Calculated properties

## AgC2N3 in Pnma, +1% biaxial strain in the (001) plane
GGA-PBEsol results
volume: 15.5 Å³ per atom
measured: unstrained AgC2N3 (Pnma): volume 14.53 Å³/atom (diffraction)

## Mg3Zn3S2Se2Te2 in P1
PET-MAD-S 1.6 (machine-learned potential) results
volume: 25.3 Å³ per atom

## RhTiSi in P6_3/mmc
OFR2 results
volume: 13.8 Å³ per atom

## Na3TeF in Pm-3m
WC results
volume: 20.7 Å³ per atom

## AgCsO2 in C2/c
SevenNet-l3i5 (machine-learned potential) results
volume: 25.6 Å³ per atom

## HfTiMo2 in P4/mmm
PET-OMAD-S (machine-learned potential) results
volume: 16.5 Å³ per atom

## CSn3 in P3m1
PET-MAD-S 1.6 (machine-learned potential) results
volume: 23.2 Å³ per atom

## beta-Li3N
GGA-PBEsol results
volume: 8.4 Å³ per atom
measured: Li3N (P6/mmm): volume 11.36 Å³/atom (diffraction)

## Li2Pb in Cmcm
MACE-MPA-0 (machine-learned potential) results
volume: 20.8 Å³ per atom

## Li2RbCsS2 in P4mm
vdW-DF-cx results
volume: 24.6 Å³ per atom

## Hg2Zn3CdS5Se in Cm, +3.6% biaxial strain parallel to (001)
HSE results
volume: 24.2 Å³ per atom

## CdTl4Sb4S in R3m
HSE12s results
volume: 34.8 Å³ per atom

## Cu6BSn2 in Fm-3m
HSE12 results
volume: 14.0 Å³ per atom

## WC-type NbN in P-6m2, at 2.5 GPa
DFT-LDA results
volume: 10.3 Å³ per atom
measured: NbN (P-6m2) at ambient pressure: volume 10.44 Å³/atom (diffraction)

## CuY3S6 in P-1
r²SCAN results
volume: 22.2 Å³ per atom

## TiSTe in P-6m2, 3 GPa
r²SCAN+D3(BJ) results
volume: 21.3 Å³ per atom

## WSTe in P-3m1
PET-MAD-S 1.6+D3(BJ) (machine-learned potential) results
volume: 21.5 Å³ per atom

## FeSi in P6/mmm
HSE results
remark: doubtful
volume: 13.8 Å³ per atom

## PdPt in I4_1/amd
LAK results
volume: 16.1 Å³ per atom

## GeNb2SiSb2 in P-4m2
revTPSS results
volume: 18.3 Å³ per atom

## stannite ZnAg2GeS4
DFT-LDA results
volume: 20.2 Å³ per atom

## WRu2Cu in Ama2
HSE results
volume: 13.5 Å³ per atom

## PdRaBr6 in R-3m
r²SCAN results
volume: 31.6 Å³ per atom

## Hg4S2SeTe in Cm
MACE-MPA-0 (machine-learned potential) results
volume: 30.6 Å³ per atom

## Rh2SrSiAs in I4mm
GGA-PBEsol results
volume: 17.9 Å³ per atom

## Cu2GeS3 in Imm2, -1.5% [010] uniaxial strain
r²SCAN results
volume: 18.2 Å³ per atom

## BiInCdMg in Pmmm, -0.8% [001] uniaxial strain
mBEEF results
volume: 24.9 Å³ per atom

## YNiB2 in Amm2, +1.5% uniaxial strain along [100]
GGA-PBEsol results
volume: 13.4 Å³ per atom

## YGaH6 in R-3m
SCAN+rVV10 results
volume: 8.4 Å³ per atom

## Cu3Pt2 in R-3m, -1.2% biaxial strain parallel to (0001)
vdW-DF-C09 results
volume: 13.0 Å³ per atom

## 3R-WSe2
rev-vdW-DF2 results
volume: 20.7 Å³ per atom
measured: WSe2 (P63/mmc): volume 20.26 Å³/atom (diffraction)

## Al3Ti4 in P6/mmm
MS0 results
volume: 16.3 Å³ per atom